| formula | space group | case | experiment | functional | remark | result |
|---|---|---|---|---|---|---|
| LiHg2TlSe2O2 | C2 | - | - | HSE06 hybrid DFT | - | average volume per atom 20.8 A^3/atom |
| stannite copper cadmium tin sulphide | No. 121 | - | - | r2SCAN meta-GGA | - | E_form -0.55 eV per atom |
| LaMn2AlGaSi | No. 99 | - | - | GGA-PBEsol | - | E_form -0.28 eV per atom |
| Fr2BaSrF6 | No. 225 | ε_biax = +2% in the (111) plane | - | HISS | - | computed VBM–CBM gap 8.34 eV |
| CuPd5As | No. 123 | - | - | GGA-PBEsol | - | average volume per atom 14.9 A^3/atom |
| MgAg2SnS4 | I-42m | - | - | TPSS | - | electron effective mass 0.17 m_e |
| CdHg2Cu2Te5 | R3m | - | - | r2SCAN meta-GGA | - | lowest Γ-point phonon frequency excluding acoustic modes (imaginary reported as negative) 15.25 cm^-1 |
| LaGaAl | No. 38 | - | - | GGA-PBEsol | - | computed VBM–CBM gap 0.00 eV |
| Ti3ReNi2 | No. 123 | -3% uniaxial deformation along [100] | - | r²SCAN+rVV10 | doubtful | strain energy per atom 7.779 meV atom⁻¹ |
| NiSi2 | Fm-3m | +1.5% biaxial strain in the (110) plane | unstrained NiSi2 (Fm-3m): volume = 13.17 Å³/atom (diffraction) | r2SCAN meta-GGA | - | average volume per atom 13.2 A^3/atom |
| BaRa3F8 | No. 221 | - | - | PET-MAD-S 1.6 (machine-learned potential) | - | average volume per atom 21.8 A^3/atom |
| LiAgMgSiSe3Te | P1 | - | - | GGA-PBEsol | - | static εr 9.1 |
| Ta2TiN3 | P-62c | - | - | GGA-PBEsol | - | elastic stiffness c33 658.4 GPa; elastic stiffness c44 177.9 GPa; Poisson's ratio (Voigt–Reuss–Hill average) 0.249; polycrystalline longitudinal sound velocity 6.852 km s⁻¹; S-wave velocity of the polycrystalline material 3.963 km s⁻¹; θD from elastic constants 591.5 K |
| SrCaSn2O6 | No. 44 | - | - | HSE06 hybrid DFT | - | density 5.938 g/cm3; avg. NN distance rNN 2.123 angstrom; lattice parameter along the a axis 5.689 angstrom; b-axis lattice constant 7.977 angstrom; cell parameter along the c axis 5.682 angstrom; ⟨d⟩ from the Ca site to its 5 NNs 2.429 angstrom |
| MgLiN | No. 131 | - | - | PET-MAD-S 1.6 (machine-learned potential) | - | E_form -0.63 eV per atom |
| Cu2SnTe3 | No. 44 | at p = 4.5 GPa | - | optB86b-vdW | - | DOS near EF (about ±0.2 eV) 0.106 states/eV per atom |
| Bi3Tl3Se2STe3 | No. 8 | - | - | HSE06 hybrid DFT | - | computed VBM–CBM gap 0.89 eV |
| InAl2B2As5 | R3m | +1.12% shear strain between [11-20] and [0001] | - | GGA-PBEsol | without LO-TO splitting | maximum zone-center phonon frequency (no LO-TO splitting) 624 cm^-1 |
| KInO2 | No. 166 | with the lattice vectors of KLuO2 | - | r2SCAN meta-GGA | - | static εr 10.9 |
| kesterite Cu2CdGeS4 | I-4 | - | Cu2CdGeS4 (Pmn21): volume = 19.85 Å³/atom (diffraction) | vdW-DF-C09 | - | average volume per atom 19.7 A^3/atom |
| CdHg2ZnTe3S | No. 6 | - | - | Stillinger-Weber (force field) | - | average volume per atom 29.8 A^3/atom |
| Lu4Si3GeO14 | Pm | - | - | r2SCAN meta-GGA | - | ⟨d⟩ from the Lu site to its 7 NNs 2.304 angstrom |
| Na2LiPb | No. 216 | - | - | GGA-PBEsol | - | elastic stiffness c44 16.46 GPa; Poisson's ratio (Voigt–Reuss–Hill average) 0.303 |
| Sr2Zn3Ge | No. 166 | - | - | rMS-RPBEl | - | DOS near EF (about ±0.2 eV) 0.495 states/eV per atom |